When LiAuF$_6$ (R$\bar{3}$, no. 148) is calculated with HSE06 hybrid DFT, the theoretical minimum direct band gap is 4.30 eV, the theoretical E$_g$ (with SOC) is 4.29 eV and the theoretical direct gap E$_g$,dir with spin-orbit coupling included is 4.30 eV.
When rhombohedral CoZrF6 (R-3) is calculated with HSE06 hybrid DFT, the theoretical minimum direct band gap is 5.18 eV.
We ran HSE06 hybrid DFT on SbO$_2$F (Cc, no. 9) and found that its theoretical minimum direct band gap is 3.26 eV, its theoretical E$_g$ (with SOC) is 3.24 eV and its theoretical direct gap E$_g$,dir with spin-orbit coupling included is 3.27 eV.
When ZnFeCrO$_4$ (Imma, no. 74) is calculated with HSE06 hybrid DFT, the theoretical minimum direct band gap is 2.69 eV.
When Rb$_3$Y$_3$HfSe$_8$ (R$\bar{3}$m, no. 166) is calculated with HSE06 hybrid DFT, the theoretical minimum direct band gap is 2.35 eV, the theoretical E$_g$ (with SOC) is 2.18 eV and the theoretical direct gap E$_g$,dir with spin-orbit coupling included is 2.18 eV.
We ran HSE06 hybrid DFT on RaPdF$_4$ (Cmc2$_1$, no. 36) and found that its theoretical minimum direct band gap is 3.73 eV.
We ran HSE06 hybrid DFT on CaV2O4 (Fddd) and found that its theoretical minimum direct band gap is 2.70 eV. In the lab, CaV2O4 (Pnma) shows an optical gap of 0.07 eV (onset of optical conductivity, optical conductivity from reflectivity).
When KNaHfO$_3$ (C2/c, no. 15) is calculated with HSE06 hybrid DFT, the theoretical minimum direct band gap is 5.23 eV, the theoretical E$_g$ (with SOC) is 5.22 eV and the theoretical direct gap E$_g$,dir with spin-orbit coupling included is 5.22 eV.
We ran HSE06 hybrid DFT on C$_{30}$H$_{16}$Cl$_2$CuN$_4$O$_4$ (P$\bar{1}$, no. 2) and found that its theoretical minimum direct band gap is 2.38 eV.
When RbBaTaO$_4$ (P2$_1$/m, no. 11) is calculated with HSE06 hybrid DFT, the theoretical minimum direct band gap is 5.18 eV, the theoretical E$_g$ (with SOC) is 5.17 eV and the theoretical direct gap E$_g$,dir with spin-orbit coupling included is 5.17 eV.
When CsCoC$_4$O$_4$ (I$\bar{4}$, no. 82) is calculated with HSE06 hybrid DFT, the theoretical minimum direct band gap is 5.26 eV and the theoretical E$_g$ (with SOC) is 5.05 eV.
We ran r2SCAN meta-GGA on BaPdHfSe$_3$ (Cmcm, no. 63) and found that its theoretical minimum direct band gap is 0.11 eV and its theoretical E$_g$ (with SOC) is 0.10 eV.
We ran HSE06 hybrid DFT on O3-type NaCoO$_2$ and found that its theoretical minimum direct band gap is 4.21 eV and its theoretical E$_g$ (with SOC) is 4.08 eV.
When RbSmGeSe4 (P212121) is calculated with HSE06 hybrid DFT (remark: 4f levels left out), the theoretical minimum direct band gap is 2.54 eV. Experiment gives it a band gap of 2.2 eV.
When Mg$_3$TiO$_2$(BO$_3$)$_2$ (Pmc2$_1$, no. 26) is calculated with HSE06 hybrid DFT, the theoretical minimum direct band gap is 4.17 eV and the theoretical E$_g$ (with SOC) is 4.15 eV.
We ran HSE06 hybrid DFT on Ca$_3$GaN$_3$ (R3m, no. 160) and found that its theoretical minimum direct band gap is 2.40 eV and its theoretical E$_g$ (with SOC) is 2.39 eV.
We ran HSE06 hybrid DFT on Na$_9$Co$_2$O$_7$ (Pca2$_1$, no. 29) and found that its theoretical minimum direct band gap is 2.93 eV.
We ran r2SCAN+U on Mg$_5$FeO$_6$ (C2/m, no. 12) and found that its theoretical minimum direct band gap is 3.25 eV.
We ran HSE06 hybrid DFT on CrTeSe$_4$ (C2/m, no. 12) and found that its theoretical minimum direct band gap is 0.41 eV.
We ran HSE06 hybrid DFT on LiSH (Ama2, no. 40) and found that its theoretical minimum direct band gap is 4.66 eV and its theoretical E$_g$ (with SOC) is 4.66 eV.
When Cs$_2$RbMg$_2$Br$_7$ (I4/mmm, no. 139) is calculated with HSE06 hybrid DFT, the theoretical minimum direct band gap is 4.82 eV and the theoretical E$_g$ (with SOC) is 4.41 eV.
When CaICl (C2/m, no. 12) is calculated with HSE06 hybrid DFT, the theoretical minimum direct band gap is 5.27 eV, the theoretical E$_g$ (with SOC) is 4.99 eV and the theoretical direct gap E$_g$,dir with spin-orbit coupling included is 5.11 eV.
We ran r2SCAN+rVV10 on I2Cl (C2) and found that its theoretical minimum direct band gap is 1.77 eV and its theoretical E$_g$ (with SOC) is 1.39 eV.
We ran HSE06 hybrid DFT on C$_{14}$H$_{24}$Cl$_{12}$MnN$_8$Nb$_6$ (Fm$\bar{3}$m, no. 225) and found that its theoretical minimum direct band gap is 1.65 eV.
We ran HSE06 hybrid DFT on AuNp(PO4)2 (P-1) and found that its theoretical minimum direct band gap is 1.41 eV.
When CsKAgSb (P2$_1$/m, no. 11) is calculated with r2SCAN+rVV10, the theoretical minimum direct band gap is 1.31 eV and the theoretical E$_g$ (with SOC) is 1.21 eV.
When ZnFeO(AsO4) (P212121) is calculated with HSE06 hybrid DFT, the theoretical minimum direct band gap is 3.59 eV.
When SrSI (C2/m, no. 12) is calculated with HSE06 hybrid DFT, the theoretical minimum direct band gap is 3.71 eV, the theoretical E$_g$ (with SOC) is 3.63 eV and the theoretical direct gap E$_g$,dir with spin-orbit coupling included is 3.69 eV.
When NaCaPS$_4$ (P2$_1$/m, no. 11) is calculated with HSE06 hybrid DFT, the theoretical minimum direct band gap is 3.66 eV and the theoretical E$_g$ (with SOC) is 3.53 eV.
When KAuPSe$_2$S (C2/m, no. 12) is calculated with HSE06 hybrid DFT, the theoretical minimum direct band gap is 2.00 eV, the theoretical E$_g$ (with SOC) is 1.83 eV and the theoretical direct gap E$_g$,dir with spin-orbit coupling included is 1.97 eV.
When Yb$_2$GaAsO$_6$ (C2/m, no. 12) is calculated with HSE06 hybrid DFT, the theoretical minimum direct band gap is 0.39 eV.
When LiCu$_2$TaSe$_4$ (P$\bar{4}$2m, no. 111) is calculated with r2SCAN+rVV10, the theoretical minimum direct band gap is 2.08 eV and the theoretical E$_g$ (with SOC) is 1.65 eV.